We ran DFT-PBE on MnCoP [Pnma] (-2.25% (001) biaxial strain) and found that its volume per atom is 11 Å³/atom. In experiments on unstrained MnCoP (Pnma), the volume is 11.64 Å³/atom (diffraction).
We ran Stillinger-Weber (force field) on Hg2SSe [Pmn21] and found that its energy relative to the Cm ordering is -0.004 meV/atom.
When RuNi2Si6 [P-3m1] is calculated with DFT-r2SCAN, the heat of formation is -0.3 eV atom⁻¹.
When Ru2NiSi6 [Immm] is calculated with MACE-MPA-0 (machine-learned potential), the volume per atom is 14 Å³/atom.
When Mo2SSe2Te [Cm] (uniaxial strain ∥ [001]: +2.4%, transverse dimensions constant) is calculated with r2SCAN+D3(BJ), the calculated minimum vertical band gap is 0.648 eV.
When C3Hf3N8 [Imm2] is calculated with PET-OMAD-S (machine-learned potential), the heat of formation is -0.3 eV atom⁻¹.
When Cu2InGaO4 [P2/m] is calculated with DFT-HSE06, the calculated minimum vertical band gap is 2.084 eV.
When NiSb2 [Pnnm] (-1% (010) biaxial strain) is calculated with DFT-PBE, the volume per atom is 21 Å³/atom. When unstrained NiSb2 (Pnnm) is measured, the volume is 20.95 Å³/atom (diffraction).